Computed values

We ran DFT-PBEsol on YScInN3 (P3m1) and found that its lowest optical phonon at the zone centre (negative if imaginary) is 104.7 cm⁻¹, its mean electronic relative permittivity is 9.399, its mean lattice thermal conductivity at 300 K is 8.964 W/(m K), its lattice thermal conductivity across the c axis at 300 K is 9.970 W/(m K), its lattice thermal conductivity along the c axis at 300 K is 6.952 W/(m K) and its mean lattice thermal conductivity at 300 K with a single isotope of each element is 8.969 W/(m K).

When ordered In0.5Ga0.5S0.75Se0.25 (P3m1) is calculated with PBEsol+D3(BJ), the volume is 23 Å³/atom.

When Ba2SrAs2O8 (R-3m) is calculated with r2SCAN+D3(BJ), the mean electron effective mass is 0.43 m_e.

When HfSnS4 (Cm) is calculated with r2SCAN+D3(BJ), the lattice constant a is 6.312 Å, the lattice constant b is 3.645 Å, the lattice constant c is 11.91 Å, the density is 5.158 g/cm³, the mean distance to the nearest neighbour is 2.554 Å and the mean distance from Hf to its 6 nearest neighbours is 2.544 Å.

We ran DFT-PBEsol on Ta2Nb3WC4 (Pm) and found that its formation energy is -0.6 eV/atom.

When Al3PAs2 (I-4m2) is calculated with PET-OMat-S (machine-learned potential), the formation energy is -0.5 eV/atom.

We ran SevenNet-l3i5 (machine-learned potential) on PbRhCl6 (R-3m) (remark: doubtful: it relaxed to a cell whose proportions differ from the given one's by over 8%; without LO-TO splitting) and found that its highest zone-center phonon frequency is 300 cm-1.

When MgCd2Te3 (Pm) is calculated with mBEEF, the energy of mixing from MgTe and CdTe in the R3m structure is 0.894 meV/atom.

When TaGa2 (P4/mmm) is calculated with DFT-PBEsol, the resistivity times mean free path, ρλ (along c) is 7.334 10⁻¹⁶ Ω m².

When ordered In0.6Ga0.2Al0.2As (R3m) is calculated with PET-OMAD-S (machine-learned potential), the volume is 26 Å³/atom.

When Mg4Zn3Ga (P4/mmm) is calculated with rVV10, the density of states within about 0.2 eV of the Fermi level is 0.325 states/eV per atom.

Experimentally, CaH2 (Pnma) has a volume of 11.98 Å³/atom (diffraction). We ran PET-OMAD-S (machine-learned potential) on Ni2In-type CaH2 (started as Cmcm) and found that its volume is 11 Å³/atom.